{"compound": "monoclinic Ag3SbS2Se2", "space_group": "#5", "system": "sulfur-site chlorine, substituted fraction x = 1/8", "method": "HSE06", "computed largest Eg near the Fermi energy [eV]": 0.738, "computed E_gap (HOMO-LUMO) [eV]": 0.000}
{"compound": "cubic La6AlCrO2", "space_group": "#225", "method": "MS0", "atomic volume [Å³ per atom]": 25.5}
{"compound": "(11-20)-oriented trigonal BaMoSbO6 surface", "space_group": "#149", "system": "5.4 Å thin film", "method": "r2SCAN+D3(BJ)-ATM", "remark": "doubtful", "DOS within ~0.2 eV of EF [states/eV per atom]": 0.078}
{"compound": "tetragonal TiTaGe", "space_group": "#139", "system": "tantalum-site niobium, substituted fraction x = 1/10", "method": "AM05", "remark": "doubtful: it includes the strain energy of another functional's geometry", "ΔE_sub [eV]": -0.18}
{"compound": "(010)-oriented orthorhombic AgIn5 surface", "space_group": "#65", "system": "6.5 Å thin film", "method": "LDA", "remark": "doubtful: it includes the strain energy of another functional's geometry", "γ_surf [J m-2]": 0.52}
{"compound": "chalcopyrite-type ZnGeP2", "system": "zinc-site cadmium, substituted fraction x = 1/10", "method": "SOGGA11", "computed largest Eg near the Fermi energy [eV]": 0.834, "computed E_gap (HOMO-LUMO) [eV]": 0.834, "measured": "undoped ZnGeP2 (I-42d): band gap = 2.05 eV (experimental pseudodirect gap quoted from Landolt-Börnstein)"}
{"compound": "Mg2NiAg", "space_group": "Fm-3m", "method": "PET-OMat-S (machine-learned potential)", "enthalpy of formation [eV/atom]": -0.17}
{"compound": "orthorhombic SrHf7C8", "space_group": "#69", "system": "small pair separation", "method": "PET-OMat-S (machine-learned potential)", "defect–defect interaction energy (negative if attractive) [eV]": -0.490}
{"compound": "Ba4MgAg2", "space_group": "P63/mmc", "system": "neutral Mg-on-Ag antisite, 42-atom cell, from the pure elements", "method": "SOGGA", "remark": "doubtful: it includes the strain energy of another functional's geometry", "energy of formation [eV]": 0.25}
{"compound": "IrCo7", "space_group": "R-3m", "system": "(11-20) surface, 3.8 Å film", "method": "r2SCAN", "remark": "doubtful: the cell isn't fully relaxed", "γ_surf [J m-2]": 2.58}
{"compound": "monoclinic CuSn2GaO4", "space_group": "#12", "system": "neutral oxygen vacancy (next to 1 Cu, 2 Ga and 1 Sn), cell size N_atoms = 32", "method": "HSE06", "computed largest Eg near the Fermi energy [eV]": 1.178, "computed E_gap (HOMO-LUMO) [eV]": 1.178}
{"compound": "(11-20)-oriented trigonal K2CuIrH6 surface", "space_group": "#164", "system": "8.4 Å thin film", "method": "r2SCAN", "computed electronic band gap [eV]": 1.41}
{"compound": "HgZnS2", "system": "(100)-cut slab, roughly 10 angstroms thick, using the ordered phase's crystallographic axes", "method": "PBEsol", "computed direct band gap [eV]": 1.248}
{"compound": "tetragonal Cd2HgTe3", "space_group": "#115", "method": "HSE06", "computed largest Eg near the Fermi energy [eV]": 0.901, "computed E_gap (HOMO-LUMO) [eV]": 0.901}
{"compound": "orthorhombic Fr2TlTaO4", "space_group": "#44", "system": "oxygen-site sulfur (5-fold site), 25% S substitution", "method": "HSE06", "computed largest Eg near the Fermi energy [eV]": 4.065, "computed E_gap (HOMO-LUMO) [eV]": 4.065}
{"compound": "SiP", "space_group": "R3m", "method": "rVV10", "remark": "doubtful: the gap is so narrow that the bands may be inverted", "direction-averaged hole mass mh (harmonic mean) [m₀]": 0.376}
{"compound": "monoclinic TaSn3SSe7", "space_group": "#6", "method": "optB88-vdW", "remark": "doubtful: it includes the strain energy of another functional's geometry", "enthalpy of formation [eV/atom]": -0.42}
{"compound": "rhombohedral In3Al3PAs5", "space_group": "#146", "system": "neutral indium vacancy, cell size N_atoms = 24", "method": "PBEsol", "remark": "doubtful: the moment doesn't fit the electron count, so bands are partly filled on this k-mesh", "computed largest Eg near the Fermi energy [eV]": 0.471, "computed E_gap (HOMO-LUMO) [eV]": 0.000}
{"compound": "monoclinic Ti3Mo2C5", "space_group": "#12", "method": "r2SCAN", "θD^el [K]": 871.7}
{"compound": "Cs3PoSe", "space_group": "P-6", "system": "Sb substituting for Po (site 2 of 2), 1 in 6", "method": "HSE06", "computed E_gap (HOMO-LUMO) [eV]": 0.984, "total magnetic moment per cell [Bohr magnetons]": 1, "max. atomic spin moment ms [Bohr magnetons]": 0.722}
{"compound": "alpha-CsReO4", "space_group": "I41/amd", "system": "(001) surface, 7.3 Å film", "method": "r2SCAN", "average nearest-neighbor distance ⟨dNN⟩ [Å]": 1.959, "extent of the slab's atomic coordinates along the surface normal [Å]": 5.509, "minimum distance between any two atoms [Å]": 1.738}
{"compound": "tetragonal Fe2CoPt9", "space_group": "#123", "method": "r2SCAN", "remark": "not the ground state", "a [Å]": 3.884, "unit cell dimension c [Å]": 11.65}
{"compound": "monoclinic MgPd7Sb2As2", "space_group": "#12", "method": "optB88-vdW", "DOS within ~0.4 eV of EF [states/eV per atom]": 0.449}
{"compound": "(100)-oriented tetragonal Zr8Au surface", "space_group": "#139", "system": "9.6 Å thin film", "method": "HSE06", "work function Φ [eV]": 3.41}